Relaxed structures from a DFT study of Se on O's site in TiO2 (I41/amd)

They can include metastable forms and reference structures, such as a clean host or a free molecule. Learned potentials proposed many of the starting structures, and made any amorphous part.

A periodic cell (O47SeTi24, charge +4), relaxed in r2SCAN with forces of up to 0.24 eV/Å left:
72
Lattice="0 0 9.58 -7.5551 7.5551 0 -9.4438 -1.8888 4.79" pbc="T T T"
Ti -3.826 2.756 1.167
Ti -7.648 6.302 1.181
O -5.702 2.828 1.597
O -9.444 6.699 1.562
O -7.51 6.755 3.103
O -7.585 2.689 3.192
O -3.792 2.865 3.162
O -11.302 6.598 3.185
Ti -5.641 -0.954 3.517
Ti -5.669 2.842 3.547
Ti -9.465 2.966 3.536
Ti -9.427 6.698 3.56
O -9.344 4.771 3.928
O -5.565 0.924 4.015
O -1.917 0.979 3.99
O -13.135 4.742 4.034
O -5.737 4.716 3.993
O -9.53 0.834 4.169
O -9.365 6.668 5.54
O -6.112 -0.934 5.643
O -13.186 2.782 5.579
O -5.642 2.873 5.573
O -9.625 2.992 5.562
Ti -5.584 1.11 5.936
Ti -1.932 1.002 5.982
Ti -9.606 1.276 5.973
Ti -13.132 4.552 5.96
Ti -5.682 4.75 6.024
Ti -9.436 4.884 6.008
Se -7.791 -0.881 6.241
O -7.606 1.071 6.199
O -3.796 0.84 6.347
O -15.124 4.658 6.287
O -11.376 0.86 6.367
O -7.576 4.634 6.404
O -11.345 4.901 6.366
O -9.426 0.821 7.883
O -5.724 0.928 7.888
O -13.247 4.627 7.933
O -1.948 0.958 7.955
O -9.459 4.801 7.958
O -5.698 4.792 8.001
Ti -7.575 4.575 8.336
Ti -7.561 0.836 8.39
Ti -3.823 0.918 8.369
Ti -11.368 0.955 8.368
Ti -15.102 4.682 8.43
Ti -11.359 4.73 8.379
O -7.575 2.769 8.745
O -11.256 2.833 8.755
O -3.844 2.823 8.761
O -11.388 6.603 8.788
O -7.317 -1.008 8.971
O -7.613 6.737 8.955
O -7.64 0.894 10.348
O -3.856 0.918 10.344
O -11.393 0.957 10.357
O -7.632 4.586 10.365
O -15.228 4.687 10.4
O -11.348 4.719 10.355
Ti -7.551 -0.998 10.828
Ti -7.586 2.683 10.807
Ti -11.35 2.837 10.758
Ti -11.328 6.585 10.759
O -5.666 -0.969 11.219
O -9.463 -0.911 11.193
O -9.47 2.831 11.185
O -13.242 2.861 11.187
O -7.565 -0.947 12.809
O -11.341 2.809 12.754
Ti -9.474 -0.931 13.052
Ti -13.218 2.814 13.14

A periodic cell (O47SeTi24, charge +3, atomic moments summing to 0.8 μB), relaxed in r2SCAN with forces of up to 0.22 eV/Å left:
72
Lattice="0 0 9.58 -7.5551 7.5551 0 -9.4438 -1.8888 4.79" pbc="T T T"
Ti -3.846 2.799 1.166
Ti -7.654 6.31 1.193
O -5.714 2.822 1.591
O -9.443 6.717 1.571
O -7.535 6.66 3.146
O -7.595 2.706 3.184
O -3.807 2.87 3.162
O -11.305 6.599 3.176
Ti -9.469 2.93 3.544
Ti -5.626 -0.959 3.58
Ti -5.686 2.825 3.562
Ti -9.434 6.681 3.573
O -9.374 4.761 3.949
O -5.594 0.944 3.98
O -1.891 0.977 3.999
O -13.171 4.713 3.995
O -5.73 4.707 3.996
O -9.537 0.872 4.139
O -5.75 -0.945 5.589
O -13.2 2.806 5.572
O -5.651 2.843 5.569
O -9.628 2.981 5.563
O -9.399 6.662 5.556
Ti -5.56 1.028 5.933
Ti -1.893 1.001 5.992
Ti -9.632 1.26 5.987
Ti -13.141 4.637 5.96
Ti -5.676 4.713 6.015
Ti -9.435 4.863 6.006
Se -7.956 -0.824 6.197
O -7.632 1.108 6.188
O -15.149 4.678 6.297
O -11.393 0.841 6.37
O -3.767 0.923 6.359
O -7.578 4.64 6.403
O -11.335 4.834 6.382
O -9.463 0.947 7.929
O -5.725 0.909 7.879
O -13.251 4.643 7.929
O -1.924 0.953 7.972
O -9.456 4.787 7.971
O -5.7 4.773 7.991
Ti -7.574 4.579 8.346
Ti -7.574 0.818 8.355
Ti -3.806 0.929 8.374
Ti -11.383 0.956 8.384
Ti -15.111 4.664 8.419
Ti -11.358 4.729 8.382
O -7.558 2.772 8.745
O -11.312 2.842 8.769
O -3.849 2.822 8.762
O -11.385 6.608 8.78
O -7.389 -1.019 8.932
O -7.604 6.732 8.953
O -7.627 0.883 10.326
O -3.854 0.934 10.341
O -11.365 0.958 10.362
O -7.637 4.586 10.364
O -15.194 4.675 10.397
O -11.33 4.728 10.362
Ti -7.513 -1.013 10.822
Ti -7.591 2.674 10.787
Ti -11.358 2.85 10.762
Ti -11.341 6.61 10.756
O -5.655 -0.968 11.203
O -9.443 -0.924 11.212
O -13.243 2.841 11.179
O -9.473 2.818 11.186
O -7.538 -0.941 12.795
O -11.348 2.813 12.752
Ti -9.439 -0.923 13.081
Ti -13.227 2.821 13.153

A periodic cell (O95SeTi48, charge +4), relaxed in r2SCAN:
144
Lattice="0 -7.5551 9.58 0 7.5551 9.58 -11.3326 -7.5551 0" pbc="T T T"
O -3.765 -2.827 0.799
Ti -7.428 -4.551 1.169
Se -9.644 -6.539 1.517
O -5.651 -4.806 1.579
O -1.879 -0.866 1.606
O -7.583 -4.727 3.129
O -11.282 -8.416 3.164
O -3.789 -4.699 3.185
O -3.757 -0.978 3.193
Ti -5.664 -4.742 3.613
Ti -5.65 -0.962 3.602
Ti -1.894 -0.936 3.627
Ti -9.421 -8.533 3.713
Ti -9.42 -4.762 3.686
O -5.692 -6.621 4.003
O -5.69 -2.851 3.993
O -1.826 -2.834 3.99
O -1.895 0.934 4.015
O -9.256 -6.647 4.216
O -9.477 -4.711 5.617
O -5.678 -4.733 5.574
O -1.91 -4.731 5.572
O -5.657 -0.959 5.58
O -1.87 -0.955 5.59
O -1.87 2.826 5.584
O -9.482 -8.552 5.652
Ti -9.439 -10.445 6.022
Ti -5.677 -6.622 5.994
Ti -1.909 -2.852 5.979
Ti -9.437 -2.821 5.996
Ti -5.65 -2.843 5.983
Ti -5.605 0.93 5.961
Ti -1.887 0.936 6
Ti -9.428 -6.634 6.073
O -11.327 -6.614 6.41
O -7.548 -6.621 6.44
O -3.801 -6.62 6.385
O -0.005 -2.875 6.415
O -11.33 -2.826 6.413
O -7.558 -2.844 6.406
O -3.775 -2.839 6.391
O -3.761 0.939 6.389
O -1.9 -6.612 7.942
O -9.45 -10.489 8.01
O -5.657 -6.606 7.989
O -1.887 -2.865 7.98
O -5.663 -2.834 7.973
O -9.449 -2.735 8.002
O -5.652 0.946 7.971
O -1.888 0.944 7.981
O -1.875 4.782 7.978
O -9.438 -6.599 8.052
Ti -7.534 -10.364 8.345
Ti -0.015 -2.765 8.332
Ti -7.532 0.947 8.263
Ti 0 0.951 8.338
Ti -0.001 4.667 8.339
Ti -7.534 -6.605 8.387
Ti -3.782 -6.607 8.394
Ti -7.542 -2.838 8.351
Ti -3.78 -2.829 8.394
Ti -3.769 0.952 8.395
O -11.306 -8.5 8.76
O -7.567 -8.501 8.792
O -3.773 -8.493 8.798
O -11.323 -4.708 8.767
O -7.561 -4.705 8.796
O -3.778 -4.718 8.798
O -7.474 -0.905 8.83
O -3.768 -0.944 8.789
O -3.757 2.846 8.786
O -0.056 -4.85 8.943
O -0.033 6.759 8.966
O -11.33 -6.605 10.349
O -7.503 -10.342 10.378
O -7.545 -6.606 10.388
O -3.793 -6.607 10.373
O -7.529 -2.86 10.386
O -3.772 -2.826 10.382
O -0.113 -2.724 10.379
O -7.984 0.961 10.432
O -3.75 0.953 10.363
O -0.053 4.632 10.39
Ti -3.799 -8.494 10.773
Ti -11.325 -8.404 10.825
Ti -7.543 -8.449 10.796
Ti -11.324 -4.806 10.829
Ti -7.551 -4.758 10.794
Ti -3.816 -4.726 10.768
Ti -0.129 -4.436 10.781
Ti -7.453 -1.093 10.771
Ti -3.746 -0.936 10.768
Ti -3.736 2.835 10.765
Ti -0.093 6.343 10.805
O -9.461 -12.148 11.016
O -9.457 -0.995 11.101
O -9.442 -8.525 11.176
O -5.66 -8.486 11.192
O -1.897 -4.803 11.18
O -9.44 -4.713 11.184
O -5.667 -4.726 11.194
O -1.889 -0.897 11.191
O -5.666 -0.836 11.165
O -1.88 2.812 11.192
O -11.278 -12.393 12.704
O -7.576 -0.988 12.739
O -11.328 -8.472 12.763
O -7.549 -8.506 12.766
O -11.328 -4.77 12.769
O -7.549 -4.726 12.771
O -3.761 -4.705 12.775
O -3.791 -0.991 12.764
Ti -9.429 -8.534 13.165
Ti -9.428 -4.739 13.172
Ti -5.657 -4.724 13.188
Ti -1.904 -4.747 13.2
Ti -1.906 -0.959 13.174
Ti -5.665 -0.946 13.198
Ti -1.905 2.831 13.181
O -9.45 -10.417 13.582
O -9.416 -6.626 13.553
O -5.64 -6.621 13.578
O -1.816 -2.856 13.562
O -9.458 -2.845 13.599
O -5.676 -2.839 13.581
O -1.925 0.933 13.565
O -9.446 -8.509 15.146
O -1.908 -0.958 15.149
O -9.438 -4.749 15.155
O -5.664 -4.73 15.165
O -5.676 -0.952 15.159
Ti -9.419 -6.631 15.513
Ti -1.966 0.931 15.529
Ti -5.643 -2.848 15.565
Ti -1.897 -2.835 15.56
O -0.01 0.93 15.917
O -7.536 -6.632 15.95
O -3.767 -2.851 15.971
O -7.554 -2.844 15.986
O -9.438 -6.602 17.509
O -5.654 -2.814 17.553
Ti -0.009 0.949 17.777
Ti -3.77 -2.821 17.969
O -7.456 -4.747 18.397

A periodic cell (O47SeTi24, charge +4), relaxed in r2SCAN with forces of up to 0.24 eV/Å left:
72
Lattice="0 0 9.58 -7.5551 7.5551 0 -9.4438 -1.8888 4.79" pbc="T T T"
Ti -3.893 2.821 1.196
Ti -7.727 6.332 1.307
O -5.728 2.784 1.626
O -9.467 6.712 1.591
O -7.612 2.702 3.198
O -3.828 2.792 3.203
O -7.562 6.49 3.202
O -11.34 6.578 3.152
Ti -5.649 -0.988 3.555
Ti -5.717 2.768 3.612
Ti -9.485 2.891 3.592
Ti -9.495 6.637 3.616
O -5.703 0.888 4.007
O -1.879 0.944 3.97
O -13.206 4.703 3.996
O -9.458 4.695 3.98
O -5.695 4.658 4.008
O -9.474 0.708 4.222
O -5.517 -0.985 5.581
O -13.347 2.827 5.603
O -5.792 2.775 5.61
O -9.367 2.877 5.609
O -9.517 6.613 5.558
Se -8.11 -0.994 5.659
Ti -1.922 0.971 5.935
Ti -5.543 0.907 5.973
Ti -5.659 4.636 6.005
Ti -13.049 4.667 5.979
Ti -9.393 4.803 6.026
Ti -9.651 1.179 6.077
O -7.596 0.573 6.36
O -11.416 0.961 6.391
O -3.778 0.976 6.375
O -11.278 4.618 6.403
O -7.551 4.774 6.424
O -15.122 4.998 6.359
O -1.925 0.921 7.93
O -5.722 0.971 7.928
O -13.244 4.639 7.934
O -9.47 0.983 7.973
O -5.696 4.733 7.994
O -9.439 4.804 7.995
Ti -11.418 0.965 8.417
Ti -3.821 0.955 8.4
Ti -7.552 4.65 8.389
Ti -11.339 4.707 8.42
Ti -7.586 0.904 8.453
Ti -15.096 4.644 8.47
O -7.57 -0.986 8.733
O -11.337 2.829 8.806
O -7.592 2.822 8.763
O -3.825 2.826 8.801
O -11.397 6.605 8.765
O -7.555 6.742 8.991
O -7.594 0.895 10.347
O -11.374 0.941 10.365
O -3.811 0.943 10.352
O -7.563 4.62 10.407
O -15.083 4.669 10.356
O -11.316 4.713 10.379
Ti -7.486 -1.017 10.727
Ti -11.367 6.619 10.726
Ti -7.606 2.72 10.828
Ti -11.361 2.836 10.796
O -9.475 -0.981 11.08
O -5.645 -0.942 11.122
O -13.242 2.799 11.199
O -9.477 2.804 11.212
O -7.543 -1.01 12.595
O -11.348 2.748 12.802
Ti -9.509 -0.992 12.932
Ti -13.253 2.818 13.186

A periodic cell (O47SeTi24, charge +4), relaxed in HSE06 with forces of up to 0.18 eV/Å left:
72
Lattice="0 0 9.58 -7.5551 7.5551 0 -9.4438 -1.8888 4.79" pbc="T T T"
Ti -3.82 2.749 1.166
Ti -7.644 6.28 1.184
O -5.695 2.809 1.61
O -9.444 6.662 1.576
O -7.519 6.703 3.105
O -7.586 2.716 3.174
O -3.791 2.851 3.151
O -11.304 6.61 3.166
Ti -5.644 -0.955 3.506
Ti -5.664 2.84 3.542
Ti -9.468 2.983 3.531
Ti -9.435 6.699 3.557
O -9.374 4.77 3.942
O -5.575 0.924 4.028
O -1.9 0.978 3.995
O -13.143 4.746 4.049
O -5.719 4.712 4.002
O -9.53 0.815 4.19
O -9.394 6.663 5.532
O -6.105 -0.927 5.643
O -13.195 2.782 5.572
O -5.64 2.875 5.565
O -9.611 2.999 5.554
Ti -5.579 1.127 5.936
Ti -1.93 1.004 5.98
Ti -9.606 1.301 5.972
Ti -13.138 4.537 5.965
Ti -5.679 4.753 6.027
Ti -9.445 4.891 6.016
O -7.602 1.07 6.2
Se -7.763 -0.868 6.25
O -15.126 4.672 6.301
O -11.372 0.888 6.379
O -3.793 0.874 6.353
O -7.578 4.654 6.413
O -11.354 4.871 6.381
O -9.425 0.862 7.874
O -5.724 0.926 7.883
O -1.949 0.955 7.936
O -13.253 4.637 7.932
O -9.462 4.787 7.949
O -5.701 4.775 7.984
Ti -7.578 4.555 8.328
Ti -7.564 0.832 8.379
Ti -3.817 0.917 8.368
Ti -11.368 0.958 8.369
Ti -15.108 4.671 8.43
Ti -11.369 4.729 8.382
O -7.57 2.77 8.746
O -11.282 2.833 8.774
O -3.837 2.826 8.775
O -11.382 6.604 8.796
O -7.371 -1.01 8.975
O -7.615 6.767 8.987
O -7.627 0.903 10.33
O -3.83 0.919 10.33
O -11.382 0.955 10.345
O -11.353 4.718 10.344
O -7.617 4.58 10.35
O -15.203 4.679 10.389
Ti -7.553 -0.999 10.818
Ti -7.583 2.677 10.81
Ti -11.351 2.835 10.758
Ti -11.322 6.58 10.757
O -5.667 -0.967 11.223
O -9.461 -0.919 11.206
O -9.469 2.834 11.197
O -13.24 2.856 11.204
O -11.341 2.814 12.743
O -7.558 -0.946 12.785
Ti -9.469 -0.928 13.05
Ti -13.217 2.812 13.137

A periodic cell (O47SeTi24, charge +4), relaxed in DD-RSH-CAM with forces of up to 0.12 eV/Å left:
72
Lattice="0 0 9.58 -7.5551 7.5551 0 -9.4438 -1.8888 4.79" pbc="T T T"
Ti -3.821 2.751 1.169
Ti -7.646 6.268 1.198
O -5.693 2.794 1.622
O -9.445 6.633 1.589
O -3.79 2.834 3.145
O -11.312 6.626 3.148
O -7.522 6.667 3.105
O -7.586 2.741 3.159
Ti -5.649 -0.954 3.502
Ti -5.661 2.837 3.545
Ti -9.469 2.998 3.525
Ti -9.443 6.698 3.556
O -5.59 0.921 4.043
O -1.881 0.977 3.995
O -5.704 4.708 4.009
O -9.399 4.777 3.95
O -13.148 4.748 4.062
O -9.536 0.796 4.209
O -9.569 2.998 5.533
O -9.427 6.663 5.523
O -6.099 -0.928 5.641
O -13.214 2.782 5.563
O -5.658 2.877 5.557
Ti -5.58 1.135 5.942
Ti -1.927 1.003 5.973
Ti -9.604 1.31 5.978
Ti -13.145 4.53 5.968
Ti -5.677 4.753 6.023
Ti -9.451 4.887 6.011
Se -7.746 -0.865 6.241
O -7.601 1.057 6.213
O -15.129 4.677 6.315
O -11.371 0.926 6.391
O -3.795 0.909 6.362
O -7.58 4.687 6.419
O -11.356 4.834 6.392
O -9.422 0.886 7.867
O -5.721 0.916 7.877
O -1.944 0.951 7.915
O -13.255 4.658 7.924
O -9.459 4.774 7.938
O -5.7 4.762 7.97
Ti -7.575 4.542 8.322
Ti -7.56 0.837 8.388
Ti -3.806 0.916 8.367
Ti -11.366 0.957 8.37
Ti -15.106 4.665 8.438
Ti -11.368 4.729 8.383
O -7.573 2.768 8.748
O -11.305 2.833 8.787
O -3.83 2.822 8.787
O -11.376 6.603 8.799
O -7.437 -1.008 8.976
O -7.619 6.79 9.018
O -7.611 0.907 10.325
O -3.804 0.922 10.319
O -11.367 0.957 10.332
O -7.6 4.577 10.327
O -11.354 4.72 10.334
O -15.17 4.678 10.381
Ti -7.555 -0.996 10.818
Ti -7.583 2.684 10.807
Ti -11.354 2.835 10.757
Ti -11.324 6.583 10.751
O -5.667 -0.965 11.225
O -9.46 -0.931 11.211
O -13.238 2.844 11.217
O -9.469 2.836 11.201
O -11.339 2.821 12.737
O -7.555 -0.945 12.773
Ti -9.467 -0.932 13.053
Ti -13.217 2.804 13.138

A periodic cell (O47SeTi24, charge +5, atomic moments summing to 0.8 μB), relaxed in r2SCAN with forces of up to 0.15 eV/Å left:
72
Lattice="0 0 9.58 -7.5551 7.5551 0 -9.4438 -1.8888 4.79" pbc="T T T"
Ti -3.851 2.762 1.179
Ti -7.689 6.259 1.252
O -5.716 2.795 1.617
O -9.446 6.72 1.561
O -7.525 6.632 3.134
O -7.608 2.664 3.202
O -3.818 2.812 3.187
O -11.318 6.635 3.154
Ti -5.633 -0.959 3.458
Ti -5.686 2.797 3.566
Ti -9.476 3.025 3.551
Ti -9.449 6.732 3.564
O -9.396 4.79 3.909
O -1.862 0.993 3.971
O -5.731 4.68 3.985
O -13.132 4.765 4.049
O -5.635 0.882 4.056
O -9.513 0.632 4.317
O -9.5 2.99 5.546
O -9.432 6.671 5.528
O -13.252 2.782 5.58
O -5.706 2.869 5.597
O -6.023 -0.959 5.763
Se -7.753 -0.958 5.983
Ti -1.915 1.007 5.963
Ti -5.567 1.111 5.986
Ti -9.635 1.295 6.04
Ti -13.088 4.532 5.974
Ti -5.665 4.743 6.017
Ti -9.416 4.892 6.021
O -7.608 0.899 6.264
O -3.797 0.87 6.344
O -15.121 4.711 6.277
O -11.405 0.961 6.395
O -7.556 4.743 6.409
O -11.318 4.817 6.374
O -9.448 0.947 7.928
O -1.928 0.933 7.919
O -5.716 0.985 7.924
O -13.239 4.63 7.937
O -9.442 4.821 7.965
O -5.686 4.808 7.993
Ti -7.575 0.935 8.426
Ti -3.81 0.938 8.373
Ti -11.393 0.983 8.393
Ti -15.091 4.636 8.43
Ti -7.555 4.633 8.351
Ti -11.347 4.739 8.397
O -7.577 2.822 8.74
O -7.505 -0.97 8.75
O -11.297 2.849 8.778
O -3.829 2.832 8.763
O -11.4 6.614 8.768
O -7.586 6.736 9.011
O -7.603 0.897 10.336
O -3.809 0.938 10.335
O -15.118 4.706 10.344
O -11.404 0.968 10.367
O -7.609 4.57 10.391
O -11.328 4.735 10.366
Ti -7.553 -0.992 10.746
Ti -11.326 6.603 10.727
Ti -7.603 2.688 10.848
Ti -11.349 2.845 10.769
O -9.456 -0.937 11.13
O -5.661 -0.936 11.155
O -9.474 2.84 11.185
O -13.236 2.857 11.194
O -7.553 -0.993 12.705
O -11.331 2.789 12.782
Ti -9.482 -0.998 13.012
Ti -13.222 2.811 13.145

A periodic cell (O47SeTi24, charge +3, atomic moments summing to 0.8 μB), relaxed in r2SCAN with forces of up to 0.26 eV/Å left:
72
Lattice="0 0 9.58 -7.5551 7.5551 0 -9.4438 -1.8888 4.79" pbc="T T T"
Ti -3.864 2.826 1.192
Ti -7.728 6.328 1.268
O -5.721 2.82 1.614
O -9.479 6.752 1.593
O -11.338 6.612 3.148
O -7.606 2.735 3.197
O -3.822 2.808 3.191
O -7.575 6.529 3.192
Ti -5.636 -0.957 3.576
Ti -5.703 2.8 3.599
Ti -9.486 2.903 3.583
Ti -9.485 6.67 3.603
O -5.708 0.92 3.999
O -1.864 0.967 3.994
O -13.224 4.721 3.993
O -9.458 4.734 3.975
O -5.694 4.688 3.991
O -9.508 0.808 4.192
O -5.443 -0.952 5.574
O -13.263 2.826 5.588
O -5.726 2.824 5.59
O -9.457 2.944 5.593
O -9.504 6.655 5.568
Se -8.035 -0.978 5.814
Ti -5.558 0.946 5.972
Ti -1.889 1.005 5.984
Ti -13.076 4.683 5.965
Ti -5.656 4.679 5.989
Ti -9.414 4.848 6.014
Ti -9.618 1.234 6.06
O -7.627 0.936 6.309
O -15.171 4.746 6.276
O -11.401 0.906 6.397
O -3.765 1.041 6.378
O -11.297 4.664 6.4
O -7.561 4.769 6.413
O -5.71 0.933 7.918
O -13.261 4.699 7.913
O -1.904 0.937 7.962
O -9.48 1.017 7.988
O -9.45 4.787 7.984
O -5.694 4.767 7.982
Ti -7.584 0.946 8.399
Ti -11.397 0.967 8.406
Ti -3.797 0.966 8.383
Ti -15.124 4.671 8.427
Ti -11.352 4.724 8.403
Ti -7.558 4.686 8.37
O -7.579 -0.962 8.717
O -11.376 2.848 8.796
O -7.558 2.836 8.765
O -3.839 2.839 8.785
O -11.379 6.618 8.761
O -7.607 6.693 8.948
O -7.59 0.908 10.331
O -3.824 0.958 10.34
O -15.116 4.699 10.334
O -11.351 0.967 10.369
O -7.623 4.607 10.392
O -11.31 4.732 10.368
Ti -7.506 -0.991 10.728
Ti -11.373 6.632 10.726
Ti -7.597 2.717 10.819
Ti -11.361 2.854 10.785
O -5.655 -0.938 11.127
O -9.449 -0.941 11.153
O -13.244 2.84 11.188
O -9.479 2.806 11.211
O -7.523 -0.981 12.631
O -11.354 2.791 12.784
Ti -9.44 -0.957 13.042
Ti -13.25 2.833 13.177
